Computed values

| Formula | Space group | Case | Functional | Result | experiment |
|---|---|---|---|---|---|
| CoN2 | P-3m1, No. 164 | - | rev-vdW-DF2 | lowest optical phonon at the zone centre (negative if imaginary) -253.2 cm⁻¹ | - |
| SnSi5C6 | P3m1, No. 156 | -2.4% isotropic strain within the (10-10) plane | GFN1-xTB (tight binding) | volume 11.2 Å³/atom | - |
| BaPbTi2O6 | P4/mmm, No. 123 | lattice fixed to that of BaPbSn2O6 | HSE03 | calculated band gap 2.77 eV | - |
| GaAlSb2 | R3m, No. 160 | - | PET-OMat-S+D3(BJ) (machine-learned potential) | elastic constant C44 25.48 GPa; Poisson's ratio (Hill average) 0.257; Vickers hardness (empirical estimate) 4.416 GPa; longitudinal speed of sound in a polycrystal 4.282 km/s; transverse speed of sound in a polycrystal 2.450 km/s; elastic Debye temperature 263.8 K | Al0.5Ga0.5Sb (alloy, F-43m): Knoop hardness = 335 kgf/mm² (polycrystal) |
| Zn2Cl3Br | P3m1 | - | r²SCAN+D3(BJ) | volume 21.9 Å³/atom | - |
| B6N5P | P-6m2, No. 187 | - | PBE+D3(BJ) | volume 10.2 Å³/atom | - |
| BaTaO3 | Pm-3m, No. 221 | - | PBE | shear modulus (Hill average) 96.52 GPa; Young's modulus (Hill average) 245.2 GPa; elastic constant C11 336.4 GPa; elastic constant C12 98.19 GPa; elastic constant C44 83.84 GPa; Poisson's ratio (Hill average) 0.270 | - |
| hexagonal VB2 | - | -2% isotropic strain within the (0001) plane | PBE | volume 7.6 Å³/atom | unstrained VB2 (P6/mmm): volume = 7.93 Å³/atom (295 K, diffraction) |